According to TASK, Pb3(B3O7)(NO3) (Pnma) (at the r2SCAN geometry) has a theoretical E_g (direct) of 4.08 eV.
According to G0W0@HSE06, cubic Tl2O3 (HSE06-optimized structure) has a theoretical bandgap of 0.50 eV. In experiments on it, the band gap is 1.4 eV.
At the SCAN level, cubic perovskite KTaO3 (remark: without LO-TO splitting) shows a highest optical phonon frequency at Γ of 516 cm-1. In the lab, it shows a highest zone-centre phonon of 546 cm⁻¹ (single crystal, 300 K, hyper-Raman scattering).
At the PBE0 level, double perovskite Cs2TlAgBr6 shows a unit-cell edge length a of 11.218 Å. When Cs2TlAgBr6 (Fm-3m) is measured, a = 11.08 Å.